* TiAg (#164): LDA average volume per atom 16 Å3/atom; vs experiment: TiAg (P4/mmm): volume 17.17 Å³/atom (diffraction)
* stishovite (SiO2), under 2.5 GPa pressure: PBEsol average volume per atom 8 Å3/atom; vs experiment: SiO2 (P42/mnm) at ambient pressure: volume 7.76 Å³/atom (diffraction)
* zinc-blende ZnS (F-43m): AM05 average volume per atom 20 Å3/atom; vs experiment: volume 19.84 Å³/atom (diffraction)
* ZnSe, biaxially strained by +1.5% in the (001) plane: PET-MAD-S 1.6 (machine-learned potential) average volume per atom 23 Å3/atom; vs experiment: unstrained ZnSe (F-43m): volume 22.76 Å³/atom (diffraction)